At the r2SCAN level, CaWO<sub>4</sub> (calcium tungstate) [P2/c, monoclinic] shows a self-trapping energy of the hole polaron of 0.807 eV and a self-trapped hole level depth of 2.15 eV. At the r2SCAN level, Ba8 Bi15 O48 V1 [P312, trigonal] shows an enthalpy of formation of -1.56 eV/atom. At the r2SCAN+rVV10 level, the N1 Ti4 (201) surface [Cmmm, orthorhombic] shows a surface energy of 2.31 J/m^2. According to r2SCAN, the Mg1 O3 V1 (010) surface [Cmcm, orthorhombic] has a surface energy of 0.88 J/m^2. At the r2SCAN level, NbAs (niobium arsenide) [P-6m2, hexagonal] shows a mean atomic volume of 17.6 Å³ per atom. Measurements on NbAs (I41md) find a volume of 17.39 Å³/atom (diffraction). According to r2SCAN+rVV10, the CrB-type niobium monoboride (111) surface has a surface energy of 3.45 J/m^2. According to r2SCAN, MnP-type ruthenium monophosphide has a shear elastic modulus of 101 GPa and a Young's modulus E of 261 GPa. According to r2SCAN, B3 Co10 Fe1 [Fm-3m, cubic] has a shear elastic modulus of 85 GPa and a Young's modulus E of 226 GPa.